Simulation summary

PET-OMat-S (machine-learned potential) gives monoclinic Ta2W2Ti in Cm, no. 8 (uniaxially strained by -1.2% along [001]) a volume of 17.0 Å^3/atom. PET-MAD-S 1.6+D3(BJ) (machine-learned potential) predicts that Cd2ZnS2Se in Imm2 has a volume of 24.0 Å^3/atom. In the lab, unstrained ZnTe (F-43m) shows a volume of 28.08 Å³/atom (diffraction). bond-order (force field) gives zinc-blende ZnTe (uniaxially strained by +3% along [110]) a volume of 27.7 Å^3/atom. GGA-PBEsol predicts that rhombohedral Nb2LiNaO6 in R32, no. 155 has a volume of 11.2 Å^3/atom. GGA-PBE predicts that cubic GaGe3 in Fm-3m, no. 225 has a volume of 19.2 Å^3/atom. GFN1-xTB (tight binding) predicts that 3R-MoSe2 in R3m (+0.5% biaxial strain in the (0001) plane) (remark: doubtful: it relaxed to a cell whose proportions differ from the given one's by over 8%) has a volume of 20.3 Å^3/atom. PET-MAD-S 1.6 (machine-learned potential) predicts that rhombohedral Al2Cu3Rh3 in R-3m, no. 166 has a volume of 13.2 Å^3/atom. PET-OMAD-S (machine-learned potential) predicts that rhombohedral InBP2 in R3m, no. 160 ((0001) biaxial strain, ε = +1.2%) has a volume of 18.1 Å^3/atom.